Crystal; Symmetry; System; Method; Remark; Result; experiment
triclinic CuC32N8F16; #2; -; r2SCAN; the magnetic order is undecided; "largest atom-resolved magnetic moment 0.64 Bohr magnetons; μ_0M_s 0.02 T; ferromagnetic stabilization energy relative to the lowest competing magnetic order 0.0 meV per magnetic atom"; -
perovskite LaRhO3; -; -; r2SCAN; -; "shear modulus of elasticity 63 GPa; Young's modulus 171 GPa"; -
C15 ZrMo2; Fd-3m; -; r2SCAN; -; formation enthalpy -0.13 eV/atom; formation enthalpy -17.4 kJ/mol (powder, high-temperature direct synthesis calorimetry)
Zr5Ge4; P63/mcm; (10-12) surface; r2SCAN; -; work function 3.53 eV; -
rhombohedral Y3BiO6; #148; Li_i center; r2SCAN, against HSE06's band edges; -; "donor ionization energy 1.71 eV; acceptor ionisation energy (EA − EV) 2.13 eV; deepest defect level measured from the nearest band edge 1.71 eV"; -
orthorhombic IrSiTe; #61; -; r2SCAN; -; "volumetric mass density 10.04 g/cm3; energy above the lowest-energy combination of other phases -37 meV atom⁻¹; atomization energy per atom 5.24 eV/atom"; -
B2 ScRu (310); -; -; r2SCAN; -; work function 3.53 eV; -
monoclinic AgZnInSe3; #8; -; r2SCAN+rVV10; -; theoretical band gap 0.37 eV; -